DFT results

B3Al2As4Sb (space group R3m) | GGA-PBEsol | volume: 18 Å³ per atom
TiSe (space group P6̄m2, #187) | r²SCAN | volume: 17 Å³ per atom [experiment: TiSe (P63/mmc): volume = 17.06 Å³/atom (diffraction)]
Ti₂VC (space group P6₃/mmc, #194) | r²SCAN | volume: 13 Å³ per atom
V₄InZnC₂ (space group P6̄m2, #187) | r2SCAN+D3(BJ)-ATM | volume: 12 Å³ per atom
AlFeB2O6 (space group R-3) | HSE (remark: not the ground state) | volume: 8 Å³ per atom
CdPbAs₂ (space group I4̄2d, #122) | GGA-PBEsol | volume: 29 Å³ per atom
LuSb2O4Cl (space group P4/mmm) | r2SCAN+D3(BJ) | volume: 15 Å³ per atom
La₃SbBi₂ (space group P3̄m1, #164) | LDA | volume: 34 Å³ per atom
MoFe₄ (space group Fmmm, #69) | EAM (force field) | volume: 12 Å³ per atom
Nb₂Ru (space group P4/mmm, #123) | GAM | volume: 17 Å³ per atom
MgBe₃C₈ (space group Immm, #71) | r2SCAN+rVV10 | volume: 10 Å³ per atom
γ′-TiCo₃, ε_biax = +0.75% in the (001) plane | SOGGA | volume: 11 Å³ per atom [experiment: unstrained TiCo3 (Pm-3m): volume = 11.38 Å³/atom (diffraction)]
Ni5Pb (space group R32) | HSE (remark: doubtful) | volume: 13 Å³ per atom
LaIrNi (space group P-6m2) | r²SCAN | volume: 20 Å³ per atom
Y₂RuPtZn (space group Imm2, #44) | HSE | volume: 20 Å³ per atom
Y₃AgAl₃Si₂ (space group P6̄2m, #189) | GGA-PBEsol | volume: 19 Å³ per atom
ZnTe (space group P6422), +1.5% uniaxial strain along [0001] | Stillinger-Weber (force field) (remark: doubtful: it relaxed to a cell whose proportions differ from the given one's by over 8%) | volume: 27 Å³ per atom [experiment: unstrained ZnTe (F-43m): volume = 28.22 Å³/atom (diffraction)]
Ga₃AlP₂As₂ (space group R3m, #160), ε_biax = +1% in the (112̄0) plane | LDA | volume: 21 Å³ per atom
cubic BAs (space group F4̄3m, #216), +1% strain applied along the [001] axis | GFN1-xTB (tight binding) | volume: 13 Å³ per atom [experiment: unstrained BAs (F-43m): volume = 13.63 Å³/atom (diffraction)]
K₂SrSnTe₄ (space group I4̄2m, #121), +0.75% strain applied along the [100] axis | SevenNet-0+D3(BJ) (machine-learned potential) | volume: 34 Å³ per atom
AuSbO4 (space group I-4) | MACE-MPA-0 (machine-learned potential) (remark: doubtful: it relaxed to a cell whose proportions differ from the given one's by over 8%) | volume: 17 Å³ per atom
C₂BiO₃ (space group C2/m, #12) | HSE06+D3 | volume: 14 Å³ per atom
Ba₃SiO (space group Imma, #74), external pressure of 6 GPa | MACE-MPA-0+D3(BJ) (machine-learned potential) | volume: 27 Å³ per atom
RuCu₂Al₂ (space group Cm, #8) | HSE | volume: 13 Å³ per atom